Y2Co2In (Cmmm) was studied in r2SCAN, where its net magnetization equals 0.00 μ_B/atom. Ca2NiN2 (calcium nickel nitride) (#139) was studied in HSE06, where its theoretical minimum vertical gap between the valence and conduction bands equals 2.71 eV. K2BaSnTe4 (I-42m) was studied in r2SCAN+rVV10, where its mean atomic volume equals 36.8 Å^3/atom. A (11-20)-oriented surface of BiGaO3 (bismuth gallium oxide) (#161) was studied in r2SCAN, where its E_surf equals 1.07 J/m2. Within r2SCAN, MnZr27Te26 (manganese zirconium telluride) (#187) (nonmagnetic calculation) is found to have a mean atomic volume of 24.2 Å^3/atom. intermetallic TaMn2 (#194) was studied in PBEsol, where its mean atomic volume equals 12.7 Å^3/atom. Experiment gives it a volume of 13.26 Å³/atom (diffraction). tetragonal ZrOS was studied in HSE06, where its ΔHf equals -2.67 eV/atom. a (110)-oriented In31RuTe16Se32 surface (#8) was studied in r2SCAN+rVV10 (remark: may be polar), where its E_surf equals 0.47 J/m2. Mg3BN3 (#123) was studied in r2SCAN, where its ΔHf equals -0.99 eV/atom. Within r2SCAN+rVV10, a (001)-oriented InAsS surface (#62) is found to have an ionization potential (IP) of 5.51 eV. Copper incorporated on the cadmium sublattice in AgCd2AlTe4 (silver cadmium aluminum telluride) (#121) was studied in r2SCAN+rVV10, against HSE06's band edges, where its EA − EV equals 0.44 eV and its energy separation between the deepest defect level and the nearest band edge equals 0.44 eV. Within r2SCAN, Ca2BiScO6 (calcium bismuth scandium oxide) (#14) is found to have a bulk elastic modulus of 146 GPa.